Calculated properties

KNb3O8 (Cmcm) by BLYP (remark: the highest polar mode's) -> TO phonon at Γ 942 cm⁻¹
YNiC$_2$ (Amm2) by RPBE -> lattice constant a 3.647 Å, lattice constant b 4.544 Å, lattice constant c 6.050 Å [experiment: a = 3.572, b = 4.507, c = 6.032 Å (single crystal, 320 K, single-crystal X-ray diffraction, on the paper's own axes)]
strontium lithium nitridoaluminate (P$\bar{1}$) by HSE06+D3 -> computed band gap 4.11 eV [experiment: optical gap = 4.7 eV]
europium hexaboride (Pm$\bar{3}$m) by r²SCAN+D3 -> volume 10.1 Å³/atom [experiment: volume = 10.51 Å³/atom (diffraction)]